Computed values

formula	symmetry	theory	volume [Å³ per atom]	lab value
Sc2MoN	No. 2	r2SCAN meta-GGA	15.3	-
Mg4VO5	No. 166	HSE06 hybrid DFT	9.4	-
YFeO3	No. 160	r2SCAN meta-GGA	12.6	YFeO3 (Pnma): volume 11.19 Å³/atom (diffraction)
FeRhO2(SO4)	Pm	r2SCAN+U+rVV10	10.7	-